| crystal | space group | system | functional | atomic volume [Å³ per atom] | experiment |
|---|---|---|---|---|---|
| rock-salt BaS | Fm-3m | +1.6% biaxial strain in the (001) plane | PBE+D3(BJ) | 33 | unstrained BaS (Fm-3m): volume = 32.58 Å³/atom (diffraction) |
| ordered GaAs$_{0.75}$Sb$_{0.25}$ | I$\bar{4}$2m | - | GFN1-xTB (tight binding) | 25 | - |
| B$_2$AsN | P$\bar{4}$m2 | - | PET-OMAD-S (machine-learned potential) | 10 | - |
| WAlCO | P3m1 | - | PET-OMAD-S (machine-learned potential) | 12 | - |
| zinc-blende gallium antimonide | - | - | SevenNet-0 (machine-learned potential) | 30 | - |
| Al$_2$TaZr | P4/mmm | - | DFT-LDA | 17 | - |
| NbC | P63/mmc | - | PET-MAD-S 1.6 (machine-learned potential) | 11 | NbC (Fm-3m): volume = 11.16 Å³/atom (diffraction) |
| cubic ReO3 | Pm-3m | -1.2% biaxial strain in the (001) plane | GGA-PBEsol | 13 | unstrained ReO3 (Pm-3m): volume = 13.02 Å³/atom (diffraction) |
| beta-cristobalite silica | I$\bar{4}$2d | +1.5% biaxial strain parallel to (001) | PBE+D3(BJ) | 14 | unstrained SiO2 (P3121): volume = 12.56 Å³/atom (diffraction) |
| NiTa$_3$ | Pm$\bar{3}$m | - | SCAN | 16 | - |
| Al$_2$WNb$_3$C$_2$ | P3m1 | - | r²SCAN | 14 | - |
| NiSi$_3$P$_4$ | I$\bar{4}$2m | +2% biaxial strain parallel to (001) | r²SCAN | 18 | unstrained NiSi3P4 (I-42m): volume = 17.22 Å³/atom (diffraction) |